Simulation summary

crystal  space group  case  method  remark  result  experimental value
monoclinic BiO3Sc  Cc  (001) biaxial strain, ε = -3%  DFT (PBEsol)  without LO-TO splitting  highest optical phonon frequency at Γ 672 cm^-1  -
Hf2CN4  P-3m1  -  r2SCAN meta-GGA  -  harmonic average of the effective mass of holes over crystal directions 1.410 m_0; isotropic shear modulus μ (Hill approximation) 31.97 GPa; Hill-averaged Young's modulus 90.67 GPa; C11 242.7 GPa; C12 172.3 GPa  -
Ta2AuAl  P4/mmm  -  WC  -  DOS near E_F (about ±0.2 eV) 0.529 states/eV per atom; ⟨v_F⟩ 4.133 10⁵ m/s  -
monoclinic Cd3PbS6Sn2  Pm  -  DFT-LDA  -  calculated band gap 0.00 eV  -
monoclinic AlCl6Lu  C2  -  rVV10  -  calculated band gap 4.38 eV  -
cubic Ba2O6RuZn  Fm-3m  uniaxial strain ∥ [111]: +2%  PBEsol+SOC  not the ground state  net spin moment 0.20 μB per atom  -
monoclinic Ag4AuSn  C2  -  HSE06 hybrid DFT  -  DOS near E_F (about ±0.2 eV) 0.221 states/eV per atom  -
cubic O8SnZr3  P-43m  -  r2SCAN meta-GGA  -  V/N 11.2 Å³ per atom  -
cubic La6OSSc2  Fm-3m  -  DFT (PBEsol)  -  bulk modulus B_0 56 GPa  -
trigonal C4SiTaV2  P3m1  (10-10) biaxial strain, ε = +2%  r2SCAN meta-GGA  -  DOS near E_F (about ±0.2 eV) 0.596 states/eV per atom; energy difference ΔE with respect to the unstrained lattice 11.04 meV atom⁻¹; ⟨σ_∥⟩ (tension positive) 7.348 GPa  -
cubic AgPt4Y  F-43m  -  PET-MAD-S 1.6 (machine-learned potential)  -  lowest zone-centre optic mode frequency (negative when imaginary) 48.26 cm^-1  -
rhombohedral ordered NaSn0.5Ge0.5Br3  R3  -  SCAN+rVV10  -  calculated band gap 1.95 eV  -
trigonal HfPtS6Zr  P3m1  -  r2SCAN+D3(BJ)  without LO-TO splitting  highest optical phonon frequency at Γ 360 cm^-1  -
tetragonal AlIr4Si2SnSr4  I4mm  -  DFT-LDA  doubtful: it includes the strain energy of another functional's geometry  formation energy from the elements -0.62 eV/atom  -
rhombohedral Al3B2Ga2P7  R3m  -  DFT (PBEsol)  -  aggregate shear-wave velocity V_S 4.288 km s⁻¹; θ_D from the mean sound velocity 543.3 K  -
cubic ordered Zn2Sn0.5Ge0.5O4  F-43m  -  DD-r2SCANH  -  calculated band gap 3.74 eV  -
tetragonal C2SiTi  P-4m2  uniaxial strain ∥ [110]: -1.5%  PET-MAD-S 1.6 (machine-learned potential)  -  energy difference ΔE with respect to the unstrained lattice 1.006 meV atom⁻¹; stress along the uniaxial loading direction (positive for tension) -1.866 GPa  -
rhombohedral IrLiO2  R-3m  -  DSH  -  calculated E_g^dir 4.467 eV  -
orthorhombic ordered ScP0.25As0.75  Cmmm  under uniaxial strain of +3% in the [010] direction, other dimensions fixed  r2SCAN meta-GGA  without LO-TO splitting  highest optical phonon frequency at Γ 291 cm^-1  -
tetragonal BeBi4PbSnZn  I-4  -  r2SCAN+SOC  -  calculated band gap 0.00 eV  -
tetragonal AsHgLaO  P4/nmm  -  rMGGAC  -  average electron effective mass 0.27 m_0  -
TaNb3RuN5  P3m1  -  TM  -  DOS near E_F (about ±0.2 eV) 0.422 states/eV per atom  -
orthorhombic N4Nb2TaV  Pmm2  -  HSEsol+SOC  -  V/N 10.0 Å³ per atom  -
orthorhombic tridymite (O2Si)  C222_1  (100) biaxial strain, ε = -1%  PET-OMAD-S+D3(BJ) (machine-learned potential)  -  V/N 14.0 Å³ per atom  unstrained O2Si (C2221): volume = 15.08 Å³/atom (diffraction)